Calculated properties

Zr-Ni-Sn compound Zr2Ni2Sn (Cmmm), +1.5% biaxial strain parallel to (010) / SevenNet-l3i5 (machine-learned potential) / atomic volume: 18.0 A^3/atom; vs lab value: unstrained Zr2Ni2Sn (P4/mbm): volume = 17.05 Å³/atom (diffraction)
TaNiSi (F-43m), at 10 GPa / GGA-PBEsol / atomic volume: 14.1 A^3/atom
ScRhCd4 (F-43m) / AM05 / atomic volume: 19.0 A^3/atom
Ag-Cu-Al compound Ag2Cu3Al2 (C2/m) / r2SCAN+rVV10 / atomic volume: 13.8 A^3/atom
D022 VPt3 (I4/mmm) / SOGGA11 / atomic volume: 14.7 A^3/atom; vs lab value: volume = 14.58 Å³/atom (diffraction)
calcium scandium telluride CaSc2Te3 (P-3m1) / vdW-DF-C09 / atomic volume: 26.6 A^3/atom
Zr-Sn compound ZrSn2 (Cmcm) / r²SCAN / atomic volume: 23.1 A^3/atom
ordered Si0.5Ge0.5 (P3m1), P = 6 GPa / B3LYP / atomic volume: 20.7 A^3/atom
PbGe8Si3 (P3m1) / vdW-DF / atomic volume: 26.1 A^3/atom
TlGaSSe (C2/m), -3% axial strain in the [100] direction / rVV10 / atomic volume: 26.2 A^3/atom
NaICl2 (C2/c), +1% biaxial strain in the (001) plane / r²SCAN / atomic volume: 30.9 A^3/atom
Nb-Rh compound NbRh (P2/m), P = 12 GPa / GGA-PBEsol / atomic volume: 14.7 A^3/atom; vs lab value: NbRh (P4/mmm) at ambient pressure: volume = 15.38 Å³/atom (diffraction)
titanium tin selenide TiSn3Se8 (P2/m), +3.6% axial strain in the [100] direction / rVV10 / atomic volume: 26.3 A^3/atom
Ca2HgGe (I4/mmm) / r2SCANh (remark: doubtful) / atomic volume: 25.3 A^3/atom
B2NP (Pmn21) / r²SCAN / atomic volume: 8.6 A^3/atom
Sr-Ir-Cu-Zn compound SrIrCuZn (R3m), -0.5% axial strain in the [1-100] direction / HSE06 / atomic volume: 21.4 A^3/atom
Ge3Ga3Sb3SeS2 (P31m) / r2SCAN+D3(BJ) / atomic volume: 26.3 A^3/atom
Ca4SbTe2Cl (I4/mmm) / r²SCAN / atomic volume: 31.3 A^3/atom
sodium copper rhodium chloride Na2CuRhCl6 (R3) / HSE06 / atomic volume: 23.8 A^3/atom
palladium oxide PdO2 (P-3m1) / LDA (remark: doubtful: it relaxed to a cell whose proportions differ from the given one's by over 8%) / atomic volume: 10.7 A^3/atom
lithium tin oxide Li2SnO3 (Cmmm) / LDA / atomic volume: 10.3 A^3/atom
Ta-V-Al-Sn compound Ta4V4AlSn3 (P2/m) / GGA-PBEsol / atomic volume: 16.6 A^3/atom
strontium zinc oxide SrZn3O4 (Pm-3m) / OFR2 / atomic volume: 11.9 A^3/atom
Cd5S4Se (Cm), +3% uniaxial strain along [010] / GGA-PBEsol / atomic volume: 25.5 A^3/atom
chalcopyrite-type ZnGeP2 / TM / atomic volume: 19.6 A^3/atom; vs lab value: volume = 20.05 Å³/atom (diffraction)
Fe6MnPdB4 (Amm2) / HSE06 / atomic volume: 10.0 A^3/atom
Ru-Al compound RuAl3 (Pm-3n) / PET-OMAD-S (machine-learned potential) / atomic volume: 14.3 A^3/atom
cadmium mercury zinc selenide CdHg3ZnSe5 (Imm2), P = 2 GPa / PET-MAD-S 1.6 (machine-learned potential) / atomic volume: 27.0 A^3/atom
nickel telluride NiTe (R-3m), +2% axial strain in the [1-100] direction / r2SCAN+D3(BJ) / atomic volume: 21.0 A^3/atom; vs lab value: unstrained NiTe (P63/mmc): volume = 18.15 Å³/atom (diffraction)
Ca-Ag-Al compound Ca2AgAl7 (P4mm) / r2SCAN+SOC / atomic volume: 20.6 A^3/atom
lithium barium arsenide LiBaAs (P-6m2) / r2SCAN+D3(BJ) / atomic volume: 26.8 A^3/atom
WC-type ZrSe (P-6m2) / LDA / atomic volume: 19.1 A^3/atom